DFT results

| compound | symmetry | case | experiment | method | remark | cell volume per atom [Å³ per atom] |
|---|---|---|---|---|---|---|
| pyrite-type MgSe2 | Pa-3, no. 205 | - | - | GGA-PBEsol | - | 22.1 |
| pyrochlore Ta2Ca2O7 | - | - | volume = 12.67 Å³/atom (diffraction) | HSE | - | 12.9 |
| V2C | P-3m1, no. 164 | - | V2C (Pbcn): volume = 10.99 Å³/atom (diffraction) | HSEsol | - | 10.3 |
| Li5NI2 | Immm, no. 71 | - | - | HSE | - | 20.2 |
| ordered PbS0.25Se0.5Te0.25 | P2/m, no. 10 | at 1.5 GPa | - | GAM | - | 31.9 |
| La3Pt2O7 | I4/mmm | - | - | r²SCAN | - | 14.2 |
| Nb3W4Mo | I4/mmm | at 2.5 GPa | - | GGA-PBEsol | - | 16.0 |
| Pd3Mo | P63/mmc, no. 194 | - | - | EAM (force field) | - | 15.6 |
| Ta2ScLuO8 | P2, no. 3 | +1.5% biaxial strain in the (100) plane | - | MACE-MPA-0 (machine-learned potential) | - | 12.5 |
| AgTi | I41/amd, no. 141 | - | AgTi (P4/mmm): volume = 17.17 Å³/atom (diffraction) | HSE | doubtful | 17.5 |
| Hg2Zn3SSe4 | R3m | - | - | HSE | - | 24.9 |
| RuCa2O4 | I4/mmm, no. 139 | - | RuCa2O4 (Pbca): volume = 12.69 Å³/atom (diffraction) | r²SCAN | - | 12.5 |
| N | P42/mnm | at 4 GPa | - | r2SCAN+D3(BJ) | - | 14.4 |
| VCo2Si2 | I4/mmm, no. 139 | - | - | r²SCAN | - | 12.1 |
| Sc3Au2Ga4 | C2/m | - | - | PBEsol+D3(BJ)-ATM | - | 17.1 |
| BiGaInCoLa | P-1, no. 2 | Pmmm order | - | GGA-PBEsol | - | 23.3 |
| rock-salt ScP | Fm-3m | - | volume = 18.74 Å³/atom (diffraction) | HSE | - | 18.7 |
| Zn2Ba3O5 | Immm, no. 71 | - | - | r²SCAN | - | 16.9 |
| Sn3Pb4Se2Te5 | R3m, no. 160 | -0.75% biaxial strain in the (0001) plane | - | PET-OMat-S (machine-learned potential) | - | 32.7 |
| Ag3Lu2Y | P4/mmm, no. 123 | - | - | GGA-PBEsol | - | 22.0 |
| Ti3Al3CN5 | P3m1 | - | - | r²SCAN | - | 9.1 |
| full-Heusler Fe2MnSi | - | - | volume = 10.92 Å³/atom (diffraction) | LDA | - | 10.3 |
| AlZn2Au4 | I4/mmm, no. 139 | +2.4% biaxial strain in the (001) plane | - | AM05 | doubtful: it relaxed to a cell whose proportions differ from the given one's by over 8% | 16.7 |
| IrBa2S6 | Fm-3m, no. 225 | - | - | GGA-PBEsol | - | 21.2 |